Ba5Ga5Sn [P-6m2, #187] | N12 | mean atomic volume: 30.0 A^3/atom
delafossite ScCuO2 [R-3m, #166], +1.5% biaxial strain parallel to (0001) | DFT-HSE06 | mean atomic volume: 13.2 A^3/atom [experiment: unstrained ScCuO2 (R-3m): volume 12.75 Å³/atom (diffraction)]